{"compound": "Pb2Zr2N3F3", "space_group": "Pmmm", "method": "PBE", "a [Å]": 4.136, "lattice parameter b [Å]": 4.255, "cell parameter along the c axis [Å]": 8.766, "calculated density [g/cc]": 7.492, "⟨d_NN⟩ [Å]": 2.284, "min. F–1NN distance [Å]": 2.118}
{"compound": "Na2HgCl3", "space_group": "P-3m1", "method": "PET-OMAD-S (machine-learned potential)", "enthalpy of formation [eV per atom]": -1.23}
{"compound": "ordered AlAs₀.₅Sb₀.₅", "space_group": "P3m1", "method": "PBE0", "theoretical min. direct gap [eV]": 1.711}
{"compound": "WSeTe", "space_group": "P-6m2", "method": "GLLB-SC", "conduction-band effective mass [m0]": 0.45}
{"compound": "Ga4Al4N7Sb", "space_group": "Pm", "method": "PET-MAD-S 1.6 (machine-learned potential)", "remark": "without LO-TO splitting", "highest Γ-point phonon frequency [cm⁻¹]": 780}
{"compound": "ordered Sn₀.₄Si₀.₆", "space_group": "Imm2", "system": "under biaxial strain of +1% in the (100) plane", "method": "GFN1-xTB (tight binding)", "volume per atom [Å^3/atom]": 26.0}
{"compound": "hcp Ta", "space_group": "P6₃/mmc", "method": "r2SCAN", "frequency of the lowest Γ-point optical mode (negative values denote imaginary frequencies) [cm⁻¹]": -79.81}
{"compound": "PtNiGe2", "space_group": "Pmn21", "system": "+3% uniaxial strain along [001], other dimensions held", "method": "PBE", "electronic density of states at the Fermi level N(E_F) [states/eV per atom]": 0.379, "elastic strain energy [meV atom⁻¹]": 6.808, "axial stress under uniaxial loading (tensile positive) [GPa]": 4.711}
{"compound": "RuSi", "space_group": "F-43m", "method": "GW (G0W0 from PBE)", "theoretical electronic band gap [eV]": 0.22, "measured": "RuSi (P213): band gap = 0.31 eV (activated resistivity)"}
{"compound": "Sn", "space_group": "Fm-3m", "method": "PBE", "single-crystal elastic constant C44 [GPa]": 15.30}
{"compound": "ordered Cd₀.₅Zn₀.₅Se₀.₅Te₀.₅", "space_group": "R3m", "system": "uniaxially strained by +1% along [1-100]", "method": "HSE06@PBE", "theoretical min. direct gap [eV]": 1.492}
{"compound": "ordered Ta₀.₅Nb₀.₅P", "space_group": "Imm2", "system": "uniaxially strained by +0.75% along [010]", "method": "HSEsol", "remark": "doubtful: the step to a band edge, which was taken from another method's bands, may not hold here", "theoretical electronic band gap [eV]": 0.00}